Relaxed structures from a DFT study of N on O's site in WO3 (P21/c)

They can include metastable forms and reference structures, such as a clean host or a free molecule. Learned potentials proposed many of the starting structures, and made any amorphous part.

A periodic cell (NO47W16, charge +3), relaxed in r2SCAN with forces of up to 0.49 eV/Å left:
64
Lattice="0 -10.3897 0 10.5708 0 0.0118 5.0934 -5.1948 7.7434" pbc="T T T"
O 9.346 -6.754 0.044
O 9.319 -1.588 0.041
O 6.482 -3.448 0.104
O 4.126 -1.565 0.063
O 2.39 -10.638 1.421
W 1.289 -9.256 1.536
W 6.607 -9.235 1.646
O 7.515 -5.41 1.611
O 7.709 -10.659 1.684
O 10.343 -10.194 1.715
O 2.491 -5.42 1.656
W 1.301 -4.077 1.662
O 5.021 -10.15 1.761
O 10.396 -5.232 1.804
O 4.972 -4.912 1.81
O 2.79 -8.053 2.042
O 8.241 -8.06 2.039
W 6.367 -3.821 1.973
O 5.543 -7.554 2.11
W 8.892 -6.372 2.138
O 2.814 -2.794 2.065
O 10.767 -2.464 2.134
W 3.852 -11.706 2.165
W 3.98 -6.664 2.162
O 8.104 -2.892 2.162
W 9.243 -1.478 2.166
O 5.474 -2.279 2.37
O 11.023 -8.094 3.159
N 11.662 -9.003 3.723
O 3.661 -11.293 3.849
O 6.602 -9.311 3.788
O 6.571 -4.243 3.833
O 11.872 -4.182 3.793
O 9.196 -11.423 3.867
O 3.876 -6.299 3.875
O 8.93 -6.159 3.875
O 4.912 -13.163 5.437
O 10.222 -13.209 5.536
W 6.47 -9.003 5.512
W 11.759 -3.819 5.514
W 6.425 -14.127 5.597
O 7.609 -12.784 5.557
O 12.893 -12.789 5.613
O 4.914 -8.022 5.55
O 10.156 -8.018 5.637
O 12.851 -7.595 5.645
O 7.574 -7.577 5.684
O 5.34 -10.61 5.893
O 10.708 -10.58 5.93
O 10.627 -5.41 5.905
W 9.174 -11.599 6.022
O 7.982 -10.225 5.992
W 11.677 -8.896 6.027
O 5.384 -5.374 6.025
O 13.266 -5.045 5.994
W 14.38 -11.566 6.07
O 13.217 -10.162 6.078
W 9.09 -6.351 6.096
W 14.466 -6.409 6.061
O 7.944 -4.961 6.153
O 6.272 -13.816 7.625
O 11.687 -14.079 7.67
O 9.176 -11.94 7.744
O 6.33 -8.923 7.692

A periodic cell (NO47W16, atomic moments summing to 0.7 μB), relaxed in r2SCAN with forces of up to 0.34 eV/Å left:
64
Lattice="0 -10.3897 0 10.5708 0 0.0118 5.0934 -5.1948 7.7434" pbc="T T T"
O 3.991 -6.792 0.042
O 6.576 -3.558 0.007
O 9.27 -6.844 0.057
O 3.975 -1.62 0.065
O 9.251 -1.617 0.063
O 2.427 -10.579 1.643
W 1.255 -9.189 1.635
O 7.709 -10.565 1.694
O 5.026 -10.178 1.689
O 10.312 -10.18 1.716
W 6.53 -9.172 1.668
O 2.414 -5.378 1.692
O 7.703 -5.381 1.695
O 5.004 -4.985 1.719
O 10.3 -4.976 1.683
W 1.238 -3.98 1.663
W 6.525 -3.995 1.702
O 10.767 -7.556 2.143
W 3.925 -11.785 2.213
W 9.198 -11.786 2.215
O 2.791 -7.999 2.169
O 8.072 -7.991 2.209
O 5.465 -7.564 2.185
W 3.918 -6.583 2.214
W 9.217 -6.593 2.21
O 2.783 -2.794 2.204
O 8.071 -2.801 2.213
O 5.47 -2.372 2.212
O 10.752 -2.37 2.19
O 6.491 -9.411 3.833
N 11.831 -9.352 3.802
O 6.514 -4.231 3.839
O 11.774 -4.223 3.836
O 9.147 -11.359 3.922
O 3.863 -11.341 3.916
O 3.849 -6.189 3.929
O 9.187 -6.171 3.917
O 7.599 -12.77 5.549
W 6.442 -8.984 5.538
W 11.732 -3.792 5.542
O 4.92 -13.215 5.552
O 10.189 -13.205 5.568
O 12.882 -12.795 5.552
W 11.736 -9.027 5.594
O 4.887 -8.02 5.573
O 10.157 -8.014 5.618
O 7.572 -7.583 5.552
O 12.872 -7.615 5.551
W 6.48 -3.816 5.553
O 10.656 -10.608 5.992
O 7.952 -5.022 6.043
W 9.104 -11.601 6.071
W 14.44 -11.614 6.096
O 5.375 -10.605 6.065
O 7.967 -10.189 6.066
O 13.258 -10.224 6.104
W 9.161 -6.434 6.09
W 14.419 -6.396 6.095
O 5.353 -5.407 6.052
O 10.639 -5.393 6.078
O 13.231 -5.023 6.067
O 6.402 -13.95 7.657
O 11.69 -13.949 7.703
O 6.404 -8.758 7.699

A periodic cell (NO47W16, charge +2, atomic moments summing to 0.7 μB), relaxed in r2SCAN with forces of up to 0.19 eV/Å left:
64
Lattice="0 -10.3897 0 10.5708 0 0.0118 5.0934 -5.1948 7.7434" pbc="T T T"
O 4.106 -6.741 0.009
O 6.479 -3.542 0.023
O 9.311 -1.622 0.032
O 9.316 -6.717 0.063
O 4.092 -1.558 0.073
O 2.392 -10.637 1.521
O 10.319 -10.243 1.63
W 1.238 -9.247 1.558
O 7.698 -10.662 1.684
W 6.607 -9.228 1.667
O 2.498 -5.432 1.668
O 7.564 -5.416 1.697
W 1.32 -4.084 1.688
O 5.022 -10.145 1.783
O 10.407 -5.229 1.843
O 4.987 -4.933 1.802
W 6.37 -3.811 1.792
O 2.874 -8.08 1.999
O 8.242 -8.072 2.064
O 5.585 -7.547 2.148
O 8.093 -2.89 2.14
O 2.815 -2.807 2.092
W 3.846 -11.701 2.18
W 3.993 -6.688 2.176
W 8.934 -6.4 2.198
O 10.763 -2.477 2.158
W 9.242 -1.486 2.165
O 5.48 -2.287 2.284
O 11.043 -8.017 2.965
N 11.633 -8.995 3.69
O 6.609 -9.324 3.817
O 6.542 -4.189 3.832
O 11.881 -4.19 3.823
O 9.179 -11.415 3.862
O 3.719 -11.332 3.88
O 3.852 -6.318 3.896
O 8.956 -6.176 3.936
O 4.877 -13.16 5.476
O 10.206 -13.218 5.543
W 6.476 -9.002 5.539
W 11.764 -3.816 5.541
W 6.42 -3.735 5.546
O 7.593 -12.756 5.563
O 12.868 -12.77 5.635
O 4.911 -8.026 5.564
O 10.146 -7.997 5.635
O 7.559 -7.562 5.709
O 12.833 -7.56 5.674
W 11.679 -8.918 5.761
O 5.345 -10.604 5.931
O 10.688 -10.589 5.909
W 9.162 -11.613 6.029
O 7.981 -10.214 6.018
O 13.216 -10.153 5.99
O 5.383 -5.368 6.027
O 10.629 -5.403 5.952
O 13.274 -5.02 6.024
W 14.393 -11.57 6.08
W 14.468 -6.404 6.062
W 9.079 -6.329 6.109
O 7.941 -4.935 6.154
O 6.276 -13.805 7.646
O 11.675 -14.06 7.689
O 6.329 -8.921 7.717

A periodic cell (NO47W16, charge +5), relaxed in r2SCAN with forces of up to 0.41 eV/Å left:
64
Lattice="0 -10.3897 0 10.5708 0 0.0118 5.0934 -5.1948 7.7434" pbc="T T T"
O 3.869 -6.85 0.044
O 9.292 -6.768 0.097
O 6.778 -3.397 0.107
O 3.935 -1.52 0.099
O 10.37 -10.229 1.343
W 1.212 -9.175 1.545
O 5.138 -5.01 1.557
W 9.121 -1.439 1.625
O 7.809 -10.5 1.742
O 5.09 -10.202 1.725
W 6.512 -9.093 1.687
O 10.443 -5.071 1.727
W 1.238 -3.876 1.667
O 2.541 -5.283 1.782
O 7.808 -5.293 1.844
O 2.415 -10.454 1.966
W 6.532 -4.029 2.014
O 10.723 -2.341 2.046
O 5.443 -7.549 2.124
W 3.849 -6.573 2.089
O 8.073 -7.918 2.219
O 2.764 -2.715 2.232
O 5.464 -2.41 2.239
W 3.946 -11.744 2.289
O 2.764 -7.932 2.274
O 10.793 -7.75 2.33
W 9.288 -6.598 2.275
O 8.085 -2.722 2.297
O 9.486 -11.157 3.808
O 6.525 -9.363 3.839
O 3.998 -6.09 3.909
O 6.392 -4.315 3.894
O 11.737 -4.123 3.862
O 3.954 -11.386 4.001
O 9.279 -6.221 3.975
N 10.491 -10.483 4.09
O 7.52 -12.759 5.425
O 10.648 -10.481 5.379
O 12.866 -7.603 5.367
W 6.495 -8.952 5.538
O 10.232 -13.034 5.596
O 12.939 -12.811 5.6
O 4.93 -7.988 5.563
O 7.629 -7.556 5.574
W 11.741 -3.752 5.563
O 4.956 -13.23 5.681
O 10.252 -8.04 5.732
W 3.841 -6.373 5.723
W 6.406 -3.979 5.674
O 8.052 -10.184 5.99
O 13.123 -10.237 6.04
O 7.97 -4.976 5.989
O 13.251 -5.038 6.005
W 8.862 -11.793 6.059
W 14.491 -11.631 6.126
O 5.349 -10.556 6.088
W 11.874 -8.857 6.117
W 9.192 -6.424 6.13
O 10.632 -5.333 6.101
O 5.367 -5.443 6.205
O 6.611 -13.858 7.636
O 14.15 -6.988 7.624
O 11.706 -13.957 7.715
O 6.475 -8.803 7.69

A periodic cell (NO47W16, charge +4, atomic moments summing to 0.8 μB), relaxed in r2SCAN with forces of up to 0.28 eV/Å left:
64
Lattice="0 -10.3897 0 10.5708 0 0.0118 5.0934 -5.1948 7.7434" pbc="T T T"
O 4.096 -6.8 0.006
O 9.366 -1.591 0.032
O 9.438 -6.858 0.065
O 2.403 -10.507 1.52
O 7.758 -10.619 1.648
W 6.621 -9.228 1.639
W 1.287 -9.111 1.572
O 2.564 -5.36 1.614
O 7.659 -5.352 1.555
W 1.321 -4.063 1.648
O 5.036 -10.189 1.781
O 10.399 -10.183 1.802
O 10.455 -5.259 1.844
O 5.087 -4.962 1.755
W 6.43 -3.775 1.866
O 2.76 -2.724 2.003
O 8.152 -8.02 2.05
O 8.068 -2.815 2.114
W 9.293 -11.8 2.184
W 3.838 -11.663 2.171
O 2.73 -7.978 2.16
O 5.499 -7.604 2.155
W 4.005 -6.611 2.191
W 8.952 -6.383 2.18
O 10.733 -2.497 2.172
O 5.437 -2.335 2.304
O 10.86 -7.895 3.052
O 6.617 -9.377 3.801
O 6.63 -4.257 3.795
O 11.94 -4.181 3.804
O 3.661 -11.35 3.871
O 9.168 -11.416 3.887
O 3.91 -6.196 3.883
O 8.854 -6.107 3.907
N 10.789 -8.584 4.184
O 10.18 -8.028 5.24
O 4.948 -13.253 5.443
O 10.26 -13.19 5.495
W 6.375 -9.106 5.511
O 4.928 -8.02 5.496
W 11.673 -3.926 5.518
W 6.517 -3.836 5.527
O 7.641 -12.831 5.57
O 12.898 -7.609 5.567
O 12.91 -12.801 5.706
O 7.592 -7.632 5.713
O 10.618 -5.455 5.829
O 5.34 -10.67 5.861
W 9.166 -11.59 6.047
O 10.714 -10.559 5.958
O 7.979 -10.241 6.043
W 11.946 -9.071 6.001
O 5.439 -5.405 6.018
O 13.284 -5.031 6.042
W 14.439 -11.838 6.078
O 13.328 -10.176 6.144
W 8.989 -6.427 6.051
W 14.469 -6.388 6.065
O 7.969 -4.958 6.224
O 11.628 -14.094 7.665
O 6.237 -13.784 7.67
O 6.266 -8.933 7.682
O 11.577 -8.608 7.728
O 9.24 -6.817 7.738

A periodic cell (NO47W16, charge +7), relaxed in r2SCAN with forces of up to 0.69 eV/Å left:
64
Lattice="0 -10.3897 0 10.5708 0 0.0118 5.0934 -5.1948 7.7434" pbc="T T T"
O 9.377 -1.585 0.051
O 3.959 -1.456 0.067
O 6.458 -3.198 0.233
W 1.152 -8.619 1.445
O 7.673 -5.282 1.5
O 7.988 -10.433 1.591
O 5.185 -10.266 1.598
W 6.675 -9.158 1.563
O 2.426 -5.507 1.644
W 1.338 -4.006 1.574
O 11.051 -10.215 1.691
O 4.987 -5.04 1.701
O 10.348 -4.991 1.665
W 6.442 -4.083 2.038
O 2.819 -2.706 2.003
W 4.13 -11.811 2.135
O 8.034 -7.826 2.102
O 5.423 -7.647 2.077
O 10.755 -2.443 2.071
W 9.214 -1.479 2.117
O 2.812 -8.317 2.152
W 3.915 -6.686 2.167
W 9.099 -6.365 2.205
O 10.671 -7.492 2.339
O 8.064 -2.78 2.31
O 5.516 -2.425 2.56
O 3.706 -11.129 3.691
O 6.606 -9.391 3.716
O 11.877 -4.206 3.744
O 11.955 -11.589 3.769
O 9.368 -11.244 3.806
O 6.534 -4.43 3.83
N 11.37 -10.658 3.946
O 3.83 -6.333 3.861
O 8.982 -5.986 3.892
O 5.024 -12.909 5.277
O 7.758 -12.877 5.333
W 6.594 -9.155 5.44
W 6.382 -14.032 5.541
O 10.433 -13.009 5.502
O 13.057 -12.898 5.525
O 5.146 -7.83 5.542
O 10.338 -7.781 5.543
W 11.863 -3.982 5.469
O 7.752 -7.669 5.561
O 13.014 -7.74 5.7
O 5.17 -10.382 5.847
O 7.874 -10.372 5.916
O 10.465 -5.207 5.928
W 9.232 -11.745 6.03
W 14.283 -11.528 6.014
O 12.979 -10.225 6.03
W 3.999 -6.515 6.048
O 13.143 -5.199 5.95
O 5.193 -5.129 6.031
W 8.961 -6.301 6.073
O 10.503 -10.361 6.198
O 7.749 -4.991 6.157
W 11.632 -8.787 6.26
O 6.298 -13.497 7.448
O 11.771 -13.981 7.605
O 6.473 -8.875 7.607
O 9.036 -12.137 7.709
O 14.42 -11.915 7.695

A periodic cell (NO47W16, charge +6, atomic moments summing to 0.8 μB), relaxed in r2SCAN with forces of up to 0.52 eV/Å left:
64
Lattice="0 -10.3897 0 10.5708 0 0.0118 5.0934 -5.1948 7.7434" pbc="T T T"
O 3.855 -6.877 0.049
O 9.35 -6.799 0.117
O 6.766 -3.418 0.109
O 3.963 -1.518 0.107
O 10.416 -10.302 1.34
W 1.203 -9.164 1.539
O 5.176 -5.079 1.551
W 9.117 -1.44 1.608
O 7.855 -10.455 1.697
W 6.543 -9.078 1.689
O 2.591 -5.207 1.733
W 1.244 -3.879 1.655
O 5.137 -10.246 1.765
O 7.86 -5.262 1.814
O 10.48 -5.12 1.753
O 2.459 -10.403 1.965
W 6.547 -4.049 2.003
W 3.848 -6.576 2.085
O 10.656 -2.396 2.094
O 8.02 -7.879 2.198
O 5.38 -7.599 2.16
O 2.689 -2.646 2.191
O 5.373 -2.487 2.235
W 3.951 -11.698 2.291
O 2.679 -7.875 2.266
W 9.295 -6.594 2.281
O 7.998 -2.666 2.297
O 10.731 -7.817 2.37
O 9.465 -11.146 3.81
O 6.567 -9.367 3.834
O 3.96 -6.059 3.889
O 6.415 -4.341 3.873
O 11.764 -4.113 3.854
O 3.935 -11.393 4.003
O 9.248 -6.224 3.975
N 10.477 -10.479 4.079
O 7.499 -12.754 5.419
O 10.653 -10.475 5.366
O 12.88 -7.627 5.371
W 6.474 -8.945 5.527
O 4.93 -7.976 5.508
O 10.218 -13.021 5.565
O 12.934 -12.814 5.636
O 7.63 -7.557 5.607
W 11.711 -3.736 5.551
O 4.956 -13.248 5.663
O 10.268 -8.043 5.733
W 3.819 -6.356 5.708
W 6.455 -4.019 5.658
O 8.048 -10.179 6.019
O 7.959 -4.984 5.994
O 13.228 -5.043 6.019
W 8.839 -11.787 6.062
W 14.538 -11.701 6.138
O 5.354 -10.563 6.064
O 13.142 -10.254 6.071
W 11.913 -8.905 6.118
W 9.23 -6.492 6.133
O 10.612 -5.323 6.08
O 5.351 -5.443 6.189
O 6.574 -13.847 7.635
O 14.158 -7.01 7.619
O 11.658 -13.94 7.724
O 6.397 -8.785 7.683

A periodic cell (NO47W16, charge -1), relaxed in r2SCAN with forces of up to 0.25 eV/Å left:
64
Lattice="0 -10.3897 0 10.5708 0 0.0118 5.0934 -5.1948 7.7434" pbc="T T T"
O 3.95 -6.847 0.072
O 9.253 -6.83 0.062
O 3.974 -1.629 0.061
O 9.255 -1.641 0.066
O 2.431 -10.573 1.686
O 7.706 -10.562 1.694
O 5.022 -10.174 1.681
O 10.296 -10.183 1.675
W 1.242 -9.183 1.693
W 6.528 -9.167 1.672
O 2.42 -5.368 1.687
O 7.711 -5.366 1.682
O 5.021 -4.983 1.665
O 10.305 -4.977 1.68
W 1.244 -3.974 1.666
W 6.526 -3.975 1.653
W 3.922 -11.775 2.206
W 9.211 -11.775 2.215
O 2.784 -7.982 2.23
O 8.07 -7.983 2.21
O 5.477 -7.565 2.189
O 10.754 -7.559 2.187
W 3.924 -6.581 2.204
W 9.208 -6.579 2.21
O 2.791 -2.795 2.209
O 8.073 -2.789 2.196
O 5.477 -2.366 2.173
O 10.763 -2.37 2.2
O 11.747 -9.463 3.8
O 6.497 -9.428 3.825
O 6.49 -4.226 3.809
O 11.784 -4.238 3.835
O 3.889 -11.352 3.912
O 9.154 -11.366 3.922
O 3.906 -6.12 3.897
O 9.166 -6.146 3.912
O 12.871 -12.792 5.542
W 6.468 -9.014 5.539
W 11.78 -8.936 5.512
O 7.592 -7.596 5.543
N 12.895 -7.568 5.487
W 6.435 -3.841 5.53
W 11.745 -3.818 5.545
O 4.905 -13.205 5.56
O 10.189 -13.229 5.578
O 7.584 -12.819 5.557
O 4.936 -8.006 5.58
O 10.151 -8.009 5.566
O 5.367 -5.4 6.036
O 7.967 -5.027 6.046
W 9.132 -11.622 6.101
W 14.413 -11.606 6.094
O 5.352 -10.593 6.071
O 10.608 -10.63 6.095
O 7.936 -10.221 6.065
O 13.236 -10.232 6.065
W 9.149 -6.433 6.086
W 14.378 -6.435 6.092
O 10.657 -5.413 6.072
O 13.253 -4.98 6.094
O 6.41 -13.964 7.724
O 11.687 -13.942 7.709
O 11.686 -8.765 7.689
O 6.415 -8.75 7.706

A periodic cell (NO47W16, charge +1), relaxed in r2SCAN with forces of up to 0.44 eV/Å left:
64
Lattice="0 -10.3897 0 10.5708 0 0.0118 5.0934 -5.1948 7.7434" pbc="T T T"
O 6.551 -3.623 0.023
O 3.95 -6.883 0.077
O 9.316 -6.811 0.094
O 4.003 -1.584 0.087
O 7.775 -10.601 1.573
O 10.296 -10.209 1.638
O 2.415 -5.364 1.638
W 1.243 -3.97 1.628
O 5.071 -10.196 1.741
W 1.217 -9.173 1.691
W 6.576 -9.194 1.66
O 5.013 -4.996 1.698
O 10.309 -4.982 1.719
W 6.515 -3.981 1.735
O 2.431 -10.533 1.758
O 7.72 -5.348 1.755
W 3.934 -6.619 2.056
O 10.678 -2.33 2.059
W 3.915 -11.772 2.234
O 2.796 -7.971 2.208
O 8.077 -7.989 2.172
O 5.463 -7.579 2.176
O 10.761 -7.576 2.218
W 9.218 -6.57 2.233
O 2.747 -2.769 2.162
O 5.452 -2.394 2.229
W 9.179 -11.73 2.331
O 8.048 -2.733 2.285
O 6.615 -9.447 3.807
O 3.853 -6.07 3.846
O 11.763 -4.16 3.802
O 3.868 -11.399 3.944
O 11.843 -9.288 3.883
O 9.161 -6.184 3.941
O 6.484 -4.262 3.89
O 9.214 -11.245 4.001
O 4.986 -7.927 5.376
O 10.172 -13.163 5.543
O 7.614 -12.729 5.501
W 6.436 -8.995 5.505
W 11.681 -3.784 5.518
O 4.963 -13.234 5.647
O 12.887 -12.81 5.6
W 11.772 -9.062 5.633
O 10.201 -7.984 5.638
O 7.615 -7.594 5.603
W 6.565 -3.798 5.587
W 3.932 -6.225 5.694
O 5.366 -10.562 6.008
N 12.993 -7.677 5.957
O 10.669 -5.378 6.041
O 13.302 -4.936 5.984
W 14.444 -11.659 6.116
W 9.126 -11.567 6.109
O 10.659 -10.614 6.146
O 13.242 -10.296 6.109
O 7.988 -10.186 6.124
W 9.169 -6.475 6.102
O 7.999 -4.98 6.061
O 5.424 -5.419 6.234
O 13.682 -7.334 7.08
O 11.661 -13.967 7.703
O 6.473 -13.929 7.743
O 6.351 -8.767 7.66

A periodic cell (NO47W16, charge +1, atomic moments summing to 1.4 μB), relaxed in r2SCAN with forces of up to 0.49 eV/Å left:
64
Lattice="0 -10.3897 0 10.5708 0 0.0118 5.0934 -5.1948 7.7434" pbc="T T T"
O 9.26 -6.819 0.039
O 3.966 -1.617 0.03
O 3.897 -6.881 0.066
O 9.261 -1.624 0.064
W 1.248 -9.163 1.623
W 6.527 -3.98 1.638
O 2.446 -10.533 1.664
O 7.734 -10.536 1.7
O 5.042 -10.185 1.677
O 10.33 -10.193 1.676
W 6.534 -9.165 1.661
O 2.442 -5.349 1.709
O 7.728 -5.344 1.673
O 5.035 -5.01 1.656
O 10.324 -4.992 1.675
W 1.245 -3.969 1.658
W 3.925 -11.771 2.205
W 9.202 -11.774 2.236
O 2.762 -7.97 2.239
O 8.056 -7.956 2.213
O 5.451 -7.571 2.189
O 10.749 -7.577 2.187
W 3.912 -6.58 2.241
W 9.215 -6.575 2.216
O 2.769 -2.764 2.201
O 8.046 -2.77 2.2
O 5.458 -2.386 2.163
O 10.741 -2.381 2.198
O 11.774 -9.452 3.835
O 6.504 -9.413 3.843
O 6.481 -4.245 3.809
O 11.775 -4.22 3.844
O 3.884 -11.346 3.912
O 9.171 -11.348 3.94
O 9.182 -6.145 3.921
O 3.887 -6.159 3.956
O 4.895 -13.212 5.536
O 7.556 -12.765 5.496
W 6.464 -8.984 5.542
O 10.241 -8.014 5.541
O 7.626 -7.594 5.542
W 6.428 -3.815 5.506
W 11.72 -3.792 5.544
O 10.156 -13.24 5.577
O 12.868 -12.786 5.559
W 11.585 -9.22 5.562
O 4.923 -7.987 5.567
N 12.925 -7.663 5.602
O 13.235 -10.196 6.05
O 7.996 -4.958 6.04
W 9.028 -11.683 6.107
W 14.428 -11.602 6.079
O 10.623 -10.72 6.114
O 5.352 -10.585 6.057
O 7.959 -10.213 6.087
W 9.128 -6.369 6.077
W 14.485 -6.356 6.121
O 5.455 -5.396 6.092
O 10.672 -5.42 6.073
O 13.257 -5.03 6.066
O 6.413 -13.917 7.67
O 11.694 -13.949 7.696
O 11.683 -8.761 7.663
O 6.412 -8.75 7.693

A periodic cell (NO47W16, charge +3), relaxed in r2SCAN with forces of up to 0.33 eV/Å left:
64
Lattice="0 -10.3897 0 10.5708 0 0.0118 5.0934 -5.1948 7.7434" pbc="T T T"
O 1.257 -3.587 0.024
O 9.348 -6.687 0.093
O 4.042 -1.507 0.084
O 9.275 -1.833 0.208
O 5.076 -5.02 1.523
O 10.337 -10.25 1.593
W 3.985 -6.729 1.551
O 7.76 -10.558 1.682
W 6.623 -9.167 1.692
W 1.15 -9.076 1.653
O 2.579 -5.395 1.705
W 1.383 -3.993 1.734
W 6.442 -3.854 1.661
O 2.437 -10.533 1.782
O 5.083 -10.149 1.831
O 7.78 -5.27 1.793
O 10.449 -5.01 1.877
O 2.846 -8.014 2.059
O 8.075 -7.938 2.146
W 9.279 -11.83 2.184
W 3.853 -11.626 2.231
O 10.739 -7.608 2.152
O 5.472 -7.5 2.207
W 9.133 -6.447 2.234
O 2.828 -2.765 2.153
O 5.475 -2.371 2.155
O 8.079 -2.74 2.325
O 10.776 -2.409 2.326
O 6.423 -4.26 3.824
O 9.172 -11.134 3.917
O 11.739 -9.469 3.872
O 6.571 -9.285 3.888
O 12.007 -4.192 3.911
O 3.879 -11.396 3.968
O 9.17 -6.247 3.974
O 12.753 -6.874 4.152
N 12.918 -7.41 5.21
O 10.228 -13.148 5.381
O 7.572 -12.74 5.414
O 4.82 -7.89 5.477
W 6.557 -3.985 5.542
W 11.72 -14.113 5.582
W 11.742 -9.337 5.618
W 6.387 -8.898 5.579
O 4.983 -13.184 5.663
O 12.919 -12.742 5.717
W 8.945 -11.568 5.7
O 10.314 -7.997 5.694
O 7.591 -7.548 5.706
O 5.382 -10.512 6.013
O 13.333 -10.094 6.033
O 10.659 -5.344 6.031
O 8.008 -4.969 5.977
W 14.56 -11.71 6.099
O 10.631 -10.689 6.13
O 7.961 -10.151 6.109
W 9.284 -6.522 6.095
O 5.377 -5.411 6.056
O 13.252 -5.088 6.21
W 14.447 -6.4 6.317
O 9.089 -12.285 7.566
O 6.439 -13.977 7.676
O 11.634 -13.968 7.719
O 11.817 -8.698 7.696

A periodic cell (NO47W16, charge +3, atomic moments summing to 1.6 μB), relaxed in r2SCAN with forces of up to 0.61 eV/Å left:
64
Lattice="0 -10.3897 0 10.5708 0 0.0118 5.0934 -5.1948 7.7434" pbc="T T T"
O 1.278 -3.613 0.007
O 9.367 -6.676 0.1
O 4.073 -1.492 0.089
O 9.205 -1.816 0.161
O 10.328 -10.244 1.558
W 3.97 -6.737 1.555
O 5.064 -5.028 1.553
O 7.754 -10.556 1.686
W 6.623 -9.151 1.69
W 1.159 -9.102 1.657
O 2.576 -5.401 1.736
W 1.389 -3.985 1.724
W 6.444 -3.885 1.673
O 2.444 -10.531 1.791
O 5.086 -10.142 1.839
O 7.784 -5.274 1.812
O 10.454 -5.007 1.881
O 2.85 -8.011 2.101
O 8.089 -7.937 2.13
O 2.833 -2.759 2.124
W 9.257 -1.439 2.147
W 3.884 -11.635 2.232
O 10.755 -7.615 2.17
O 5.48 -7.497 2.191
W 9.16 -6.455 2.237
O 5.48 -2.38 2.175
O 8.075 -2.747 2.329
O 10.767 -2.395 2.255
O 9.193 -11.162 3.901
O 11.709 -9.499 3.871
O 6.597 -9.274 3.877
O 6.399 -4.298 3.858
O 12.001 -4.113 3.885
O 3.89 -11.411 3.969
O 9.181 -6.257 3.978
O 12.441 -6.762 4.258
N 12.866 -7.396 5.206
O 10.229 -13.159 5.404
O 7.572 -12.754 5.4
O 4.857 -7.892 5.477
W 11.748 -14.099 5.575
W 11.748 -9.346 5.616
W 6.417 -8.896 5.572
W 6.563 -3.986 5.566
O 4.976 -13.204 5.678
O 12.914 -12.709 5.73
W 8.96 -11.587 5.679
O 10.297 -8.015 5.705
O 7.605 -7.544 5.714
O 5.399 -10.523 6
O 13.333 -10.1 6.033
O 10.683 -5.345 6.017
O 8.011 -4.973 5.987
W 4.008 -11.707 6.092
O 10.65 -10.698 6.122
O 7.984 -10.166 6.09
W 9.312 -6.519 6.097
O 5.374 -5.433 6.145
O 13.318 -5.02 6.116
W 14.435 -6.407 6.265
O 9.071 -12.275 7.566
O 6.458 -13.969 7.684
O 11.645 -13.979 7.712
O 11.803 -8.73 7.713

A periodic cell (NO47W16, atomic moments summing to 0.7 μB), relaxed in r2SCAN with forces of up to 0.17 eV/Å left:
64
Lattice="0 -10.3897 0 10.5708 0 0.0118 5.0934 -5.1948 7.7434" pbc="T T T"
O 9.259 -6.849 0.049
O 3.955 -1.619 0.048
O 3.949 -6.838 0.069
O 9.272 -1.611 0.067
W 1.244 -9.17 1.639
W 6.525 -3.983 1.649
O 2.422 -10.564 1.681
O 7.714 -10.56 1.7
O 5.02 -10.183 1.687
O 10.314 -10.182 1.722
W 6.523 -9.174 1.668
O 2.425 -5.37 1.697
O 7.709 -5.367 1.659
O 5.021 -4.992 1.681
O 10.305 -4.99 1.672
W 1.236 -3.98 1.662
W 3.916 -11.782 2.204
W 9.202 -11.78 2.22
O 2.784 -7.993 2.178
O 8.064 -7.983 2.2
O 5.466 -7.568 2.188
O 10.759 -7.569 2.174
W 3.915 -6.587 2.212
W 9.208 -6.589 2.199
O 2.778 -2.792 2.204
O 8.064 -2.793 2.17
O 5.465 -2.377 2.162
O 10.751 -2.38 2.197
O 6.496 -9.424 3.831
O 11.849 -9.362 3.838
O 6.509 -4.222 3.784
O 11.77 -4.245 3.834
O 3.876 -11.359 3.912
O 9.147 -11.381 3.929
O 3.856 -6.185 3.928
O 9.161 -6.163 3.903
O 4.904 -13.222 5.525
O 7.576 -12.791 5.538
O 12.869 -12.817 5.539
W 6.457 -9.01 5.54
O 7.568 -7.584 5.548
W 6.438 -3.814 5.498
W 11.733 -3.827 5.542
O 10.173 -13.243 5.588
W 11.674 -9.019 5.56
O 10.112 -8.053 5.562
O 4.906 -8.014 5.574
N 12.856 -7.583 5.579
O 5.413 -5.411 6.019
O 7.983 -4.994 6.031
W 9.107 -11.64 6.099
W 14.402 -11.607 6.087
O 10.618 -10.656 6.074
O 5.34 -10.6 6.06
O 13.208 -10.261 6.074
O 7.942 -10.218 6.064
W 9.122 -6.411 6.08
W 14.443 -6.398 6.101
O 10.664 -5.447 6.058
O 13.268 -4.997 6.088
O 6.389 -13.969 7.672
O 11.679 -13.963 7.703
O 6.407 -8.76 7.701
O 11.668 -8.752 7.671
